Calculated properties

LDA predicts that AlBP₂ (P3m1, No. 156) (ε_[11̄00] = -3%, uniaxial) has a strain energy Es of 8.805 meV atom⁻¹ and a σ_uniaxial (tensile > 0) of -5.939 GPa.
PET-OMAD-S (machine-learned potential) predicts that Sb₄C₃ (R3̄m, No. 166) has a single-crystal elastic constant C44 of 20.78 GPa, a Poisson's ratio νH in the Hill approximation of 0.248, a vL (polycrystal) of 3.875 km s⁻¹, an isotropic aggregate VS of 2.244 km s⁻¹ and an elastic Debye temperature θD of 280.5 K.
PBEsol gives Y2BiAs (P4/mmm) (remark: doubtful: differences from other cells or methods may come from unequal k-meshes, smearings or other settings) an orientation-averaged linear thermal expansion coefficient αL(300 K) of 12.22 ppm/°C and a heat-capacity-weighted average of the mode Grüneisen parameters at 300 K of 1.715.
GW (G₀W₀@PBE) predicts that In₂GaN₃ (P3̄m1, No. 164) has a theoretical Eg (direct) of 1.195 eV.
rev-vdW-DF2 gives TiPtAl₂ (P3m1, No. 156) (remark: doubtful: it includes the strain energy of another functional's geometry) an E_f of -0.42 eV atom⁻¹.
r2SCAN+rVV10 gives B₂NP (Amm2, No. 38) (ε_[100] = -4.5%, uniaxial) a cell volume per atom of 10.2 Å^3/atom.
r2SCAN gives AlTi (P6₃/mmc, No. 194) an elastic Debye temperature θD of 491.2 K.
PET-MAD-S 1.6 (machine-learned potential) predicts that W₂RhAl₅ (P4/mmm, No. 123) (remark: without LO-TO splitting) has an ω_max(Γ) of 371 1/cm.
PBE predicts that HfMoCN (P3m1) has a cell volume per atom of 11.2 Å^3/atom.
GW (G₀W₀@PBE) predicts that PtS (P4₂/mmc, No. 131) (under 5 GPa pressure) has a theoretical energy band gap of 0.92 eV. Experimentally, PtS (P42/mmc) at ambient pressure has an optical gap of 0.8 eV (300 K, direct).
PET-MAD-S 1.6 (machine-learned potential) predicts that TaVN (P3m1, No. 156) (remark: without LO-TO splitting) has an ω_max(Γ) of 560 1/cm.
HSE06 gives Mg₂Si (Fm3̄m, No. 225) a theoretical Eg (direct) of 2.629 eV. Measurements on Mg2Si (Fm-3m) find a smallest direct gap of 2.17 eV (roughly, at 77 K, by reflectivity).
WC gives zinc-blende BP (F-43m) a cell volume per atom of 11.8 Å^3/atom. Experiment gives BP (F-43m) a volume of 11.68 Å³/atom (diffraction).
PBEsol predicts that InAl₂PAs₂ (I4̄m2, No. 119) ((001) biaxial strain, ε = -0.75%) (remark: without LO-TO splitting) has an ω_max(Γ) of 402 1/cm.
r2SCAN+rVV10 predicts that Pd₃Rh (Pm3̄m, No. 221) has a theoretical energy band gap of 0.00 eV.
LDA predicts that AlAs (ε_[111] = -2%, uniaxial) has a hole effective mass (harmonic mean over directions) of 0.246 m_e, a strain energy Es of 3.748 meV atom⁻¹ and a σ_uniaxial (tensile > 0) of -2.680 GPa.
RPBE predicts that GaAs (under 6 GPa pressure) has an average electron effective mass of 0.06 m_e. In experiments on GaAs (F-43m) at ambient pressure, the electron mass is 0.067 m_e (bulk).
GFN1-xTB (tight binding) gives 2H-SiC ((101̄0) biaxial strain, ε = +3%) a cell volume per atom of 11.8 Å^3/atom. Experimentally, unstrained SiC (P63mc) has a volume of 10.34 Å³/atom (diffraction).
PBEsol predicts that NaCl-type ScAs has a density of states within about 0.2 eV of the Fermi energy of 0.139 states/eV per atom, a polycrystalline shear modulus in the Voigt-Reuss-Hill approximation of 57.94 GPa, an E_VRH of 143.9 GPa, a single-crystal elastic constant C11 of 214.7 GPa, a single-crystal elastic constant C12 of 32.13 GPa and a single-crystal elastic constant C44 of 42.38 GPa.
r2SCAN gives Hf₂NbCN₂ (P3̄m1, No. 164) a density of states within about 0.2 eV of the Fermi energy of 0.304 states/eV per atom, a polycrystalline shear modulus in the Voigt-Reuss-Hill approximation of 184.4 GPa, an E_VRH of 454.1 GPa, a single-crystal elastic constant C11 of 518.5 GPa, a single-crystal elastic constant C12 of 144.6 GPa and a single-crystal elastic constant C13 of 180.6 GPa.
WC gives rock-salt CaS a hole effective mass (harmonic mean over directions) of 0.473 m_e.
r2SCAN predicts that HfWC₂ (P3̄m1, No. 164) has a cell volume per atom of 11.8 Å^3/atom.
PBEsol gives ordered Hf₀.₅Zr₀.₅C (I4₁/amd, No. 141) a lattice parameter a of 4.638 Å, a lattice parameter c of 9.276 Å, a ρ of 9.779 g cm⁻³ and an average nearest-neighbor distance of 2.309 Å.
PBE predicts that cubic BaCl2 (Fm-3m) has a hole effective mass (harmonic mean over directions) of 1.270 m_e.
PBEsol gives TiNbC (R3m) an E_f of -0.61 eV atom⁻¹.
PBEsol predicts that AgCuTi₂ (P3m1, No. 156) has a ρλ figure of merit for basal-plane transport of 18.38 10⁻¹⁶ Ω m² and a ρ × λ parallel to the c axis of 21.18 10⁻¹⁶ Ω m².
PBEsol gives AlB₂N₂P (I4̄m2, No. 119) (ε_[100] = -3.6%, uniaxial) a theoretical Eg (direct) of 0.677 eV.
AM05 gives LaNi₂P₂ (I4/mmm, No. 139) an E_f of -1.09 eV atom⁻¹.
PBEsol predicts that ordered InP₀.₇₅As₀.₂₅ (I4̄2m, No. 121) has a bulk modulus of 64 GPa.
PBEsol gives SrCu₂Ge₂ (I4/mmm, No. 139) a density of states within about 0.2 eV of the Fermi energy of 0.314 states/eV per atom, a polycrystalline shear modulus in the Voigt-Reuss-Hill approximation of 45.27 GPa, an E_VRH of 114.7 GPa, a single-crystal elastic constant C11 of 163.6 GPa, a single-crystal elastic constant C12 of 24.57 GPa and a single-crystal elastic constant C13 of 55.96 GPa.
PET-OMAD-S (machine-learned potential) gives CsCl-type YTl (Pm3̄m, No. 221) a cell volume per atom of 26.0 Å^3/atom. Experimentally, YTl (Pm-3m) has a volume of 26.39 Å³/atom (diffraction).
r2SCAN gives HfTaN₂ (P6̄m2, No. 187) an E_f of -1.52 eV atom⁻¹.